Calculated properties

Neutral I$_{i}$ in KI in Fm$\bar{3}$m, no. 225 (32-atom cell) was studied in DFT-PBEsol, where its largest shift of a host atom equals 0.519 Å. Neutral Al$_{Si}$ in NbAlCSi in R3m, no. 160 (28-atom cell, from the pure elements) was studied in DFT-r2SCAN (remark: doubtful: it includes the strain energy of another functional's geometry), where its formation energy equals -0.13 eV. Within DFT-PBEsol, a neutral Hf vacancy in HfTiN2 in P4/mmm (32-atom cell) is found to have a density of states within about 0.4 eV of the Fermi level of 0.371 states/eV per atom. Within DFT-r2SCAN, H-LaBO$_{3}$(0 1 0) surface in P2$_{1}$/m, no. 11 (5.1 Å film) is found to have an electron affinity of 2.69 eV. In the lab, SiO2 (phase not stated) shows a mean surface energy of 0.2577 J/m² (powder, filler surface in air, sum of dispersion and polar components, gravimetric wetting measurement). The (1 0 0) surface of low cristobalite (SiO$_{2}$) (5.0 Å film) was studied in BKS (force field), where its surface energy equals 1.91 J/m2. Within WC, P substituting for Si (site 4 of 8) in GeSi15 in Amm2 (1 in 30) is found to have a computed widest gap near the Fermi level of 0.303 eV and a computed gap between filled and empty levels of 0.000 eV. ordered Ge$_{0.25}$Si$_{0.75}$O$_{2}$ in C2/m, no. 12 was studied in DFT-PBEsol, where its computed widest gap near the Fermi level equals 3.849 eV and its computed gap between filled and empty levels equals 3.849 eV. Within revTPSS, In$_{4}$Al$_{2}$Ga$_{6}$As$_{3}$Sb$_{9}$ in Cm, no. 8 is found to have a computed band gap of 0.00 eV. sphalerite-type CdSe was studied in DFT-PBE, where its highest zone-centre vibration of the computed cell equals 168.7 cm⁻¹. The (110) surface of TiSnS4 in Imma (5.0 Å film) was studied in DFT-PBE, where its electron affinity equals 5.23 eV. Within DFT-PBEsol, Al$_{5}$Cu$_{3}$Ag$_{2}$(0 1 0) surface in C2/m, no. 12 (6.2 Å film) is found to have a mean distance to the nearest neighbour of 2.528 Å, a distance between the film's outermost nuclei of 4.329 Å and a shortest distance between two atoms of 2.457 Å. Within BLYP, SnCu$_{3}$(0001) surface in P6$_{3}$/mmc, no. 194 (6.3 Å film) (remark: doubtful: the k-mesh, or the interpolation on it, may be too coarse) is found to have a work function of 4.25 eV. Within DFT-r2SCAN, ordered Nb$_{0.25}$Ta$_{0.75}$Se$_{2}$ in C2/m, no. 12 is found to have a mean distance from Ta to its 6 nearest neighbours of 2.571 Å. Ag$_{4}$Pt$_{3}$Ir in P$\bar{6}$m2, no. 187 was studied in revPBE (remark: doubtful: it includes the strain energy of another functional's geometry), where its energy of mixing from IrAg and PtAg in the P-6m2 structure equals 26.13 meV/atom. Within SevenNet-l3i5 (machine-learned potential), neutral V$_{Ga}$ (next to 3 N) in Ga$_{4}$N$_{2}$PAs in P3m1, no. 156 (32-atom cell, from the pure elements) is found to have a formation energy of 2.27 eV. Neutral Zr$_{Ti}$ in ordered Zr$_{0.5}$Ti$_{0.5}$Si in Pmc2$_{1}$, no. 26 (32-atom cell) was studied in DFT-r2SCAN, where its density of states within about 0.4 eV of the Fermi level equals 0.334 states/eV per atom. Within GFN1-xTB (tight binding), MoSe$_{2}$ in Cm, no. 8 is found to have a volume of 20.2 Å³/atom. Within r2SCAN0, As$_{S}$ (next to 3 Cd and 1 Mg) in ordered Mg$_{0.5}$Cd$_{0.5}$S in P3m1, no. 156 (1 in 18) is found to have a computed gap between filled and empty levels of 1.640 eV, a net spin moment of the cell of 1 μB and a largest spin moment on one atom of 0.307 μB. When SnCdO3 (R-3) is measured, the band gap is 3.07 eV (ilmenite). Within DFT-HSE06, ilmenite SnCdO$_{3}$ is found to have a computed band gap of 2.71 eV. An atomically thin sheet of Hf$_{2}$SSe$_{2}$Te in Pm, no. 6 (2 layers) was studied in rev-vdW-DF2 (remark: doubtful), where its work function equals 5.00 eV. When unstrained SnO2 (P42/mnm) is measured, the band gap is 3.5 eV (approximate). rutile SnO2 in P42/mnm (under +3% of biaxial strain in the (001) plane) was studied in HSE06@PBE, where its computed widest gap near the Fermi level equals 2.695 eV and its computed gap between filled and empty levels equals 2.695 eV. Experimentally, TiO2 (Pbcn) has a = 4.531, b = 5.501, c = 4.906 Å (powder, on the paper's own axes) and a density of 4350 kg/m³ (α-PbO2 type, theoretical density from unit cell). TiO$_{2}$-II was studied in DFT-PBE, where its lattice constant a equals 4.583 Å, its lattice constant b equals 5.575 Å, its lattice constant c equals 4.931 Å, its density equals 4.211 g/cm³, its mean distance to the nearest neighbour equals 1.880 Å and its shortest distance between two atoms equals 1.880 Å. Within DFT-PBE, wurtzite AlP(10$\bar{1}$0) surface (10.0 Å film) is found to have an ionization potential of 5.70 eV. Within DFT-r2SCAN, ScY$_{2}$LaO$_{6}$ in R3, no. 146 (remark: doubtful: it includes the strain energy of another functional's geometry) is found to have an energy of mixing from Y3ScO6 and La3ScO6 in the R3 structure of -10.62 meV/atom.